DFT results

When Na3RhH6 (sodium rhodium hydride) (P2_1/c) is calculated with DFT-r2SCAN, the calculated E_gap is 3.43 eV.
We ran r²SCAN0 on verneite (Al2Ca3Na2F14) and found that its calculated E_gap is 10.95 eV.
When Fe2AlB2 (P4/mbm) is calculated with DFT-PBE, the calculated E_gap is 0.00 eV. Experiment gives Fe2AlB2 (Cmmm) a band gap of 0 eV (metallic, no gap).
When BiAg2TeI3 (Cm) is calculated with r²SCAN+D4, the calculated E_gap is 1.72 eV.
We ran r²SCAN+rVV10 on Pb2SI2 (P-4m2) and found that its calculated E_gap is 1.33 eV.
When CsLiTe (cesium lithium telluride) (P4/nmm) is calculated with G0W0 with spin-orbit coupling, the calculated E_gap is 3.64 eV.
We ran DFT-HSE06 on LuN (Fm-3m) and found that its calculated E_gap is 0.85 eV. Experimentally, LuN (Fm-3m) has a band gap of 1.55 eV (rock-salt).
We ran HSEsol on K3P7 (potassium phosphide) (R3m) and found that its calculated E_gap is 2.10 eV.
We ran DFT-r2SCAN on Sr2AcOsO6 (P21/c) and found that its calculated E_gap is 1.29 eV.
When RbHgCl3 (Pm-3m) is calculated with DFT-r2SCAN, the calculated E_gap is 0.00 eV.
When Cs2LiMn3Cl12 (C2/m) is calculated with r²SCAN+U+rVV10, the calculated E_gap is 0.75 eV.
We ran DD-r²SCANH with spin-orbit coupling on Li5TcO6 (lithium technetium oxide) (C2/m) and found that its calculated E_gap is 3.08 eV.
We ran DFT-HSE06 on Tl2AgGaF6 (thallium silver gallium fluoride) (Fm-3m) and found that its calculated E_gap is 4.57 eV.
When CsGeIBr2 (P4bm) is calculated with DFT-HSE06, the calculated E_gap is 0.84 eV.
We ran DD-RSH-CAM with spin-orbit coupling on CaZn2N2 (P-3m1) and found that its calculated E_gap is 2.10 eV. In the lab, it shows a band gap of 1.9 eV (crystalline CaZn2N2, powder, 300 K, optical absorption).
We ran DFT-r2SCAN on NaPtIn2 (Cmcm) and found that its calculated E_gap is 0.00 eV.
We ran DFT-HSE06 on silver dichloride (P4_2/m) and found that its calculated E_gap is 1.69 eV.
We ran DD-r²SCANH on B2O3 (C2) and found that its calculated E_gap is 12.83 eV. Experimentally, B2O3 (amorphous) has an optical gap of 7.2 eV.
When BeCrN2 (beryllium chromium nitride) (R3m) is calculated with DFT-HSE06, the calculated E_gap is 1.01 eV.
We ran DFT-HSE06 on Ba2FeWO6 (barium iron tungsten oxide) (P4mm) and found that its calculated E_gap is 2.05 eV.
We ran vdW-DF3-opt2 on Na2SnBr6 (P-31m) and found that its calculated E_gap is 1.54 eV.
When CrVF4 (chromium vanadium fluoride) (C2/m) is calculated with r²SCAN+U, the calculated E_gap is 2.14 eV.
When FeOsSi2 (Fm-3m) is calculated with DFT-r2SCAN, the calculated E_gap is 0.00 eV.
When HgFe2VO6 (mercury iron vanadium oxide) (P-1) is calculated with r²SCAN+U, the calculated E_gap is 1.86 eV.
When RbSrCl3 (rubidium strontium chloride) (Pnma) is calculated with DD-r²SCANH with spin-orbit coupling, the calculated E_gap is 8.87 eV.
We ran DFT-HSE06 on CsLaI3 (P63/mmc) and found that its calculated E_gap is 0.00 eV.
When Hg2CdO6Se (P-1) is calculated with DFT-HSE06, the calculated E_gap is 2.68 eV.
When Sc2Mn intermetallic (I4/mcm) is calculated with DFT-PBE, the calculated E_gap is 0.00 eV.
When CsMgH3 (cesium magnesium hydride) (Pmmn) is calculated with DFT-r2SCAN, the calculated E_gap is 3.51 eV.
When Na5Li6Bi4 intermetallic (P-43m) is calculated with DFT-r2SCAN, the calculated E_gap is 0.00 eV.
We ran G0W0 with spin-orbit coupling on rubidium periodate (I4_1/a) and found that its calculated E_gap is 6.08 eV.
When Ba2TlSbO6 (R-3) is calculated with DD-r²SCANH with spin-orbit coupling, the calculated E_gap is 2.06 eV.